Computed values

NaIn(TeO<sub>3</sub>)<sub>2</sub> (Pbca)
functional: HSE
theoretical least direct gap: 4.40 eV

Sr<sub>2</sub>CuO<sub>2</sub>Br<sub>2</sub> (I4/mmm)
functional: HSE06+D3
lattice constant a: 3.959 Å
lattice constant c: 16.609 Å
lab value: a = 3.991, c = 17.136 Å (diffraction)

Heusler Co<sub>2</sub>TiSi
functional: HSEsol
net moment: 0.50 μB/atom
lab value: saturation moment per atom = 0.49 μB (L2_1)

NaCrSi<sub>2</sub>O<sub>6</sub> pyroxene
functional: MS2
net moment: 0.30 μB/atom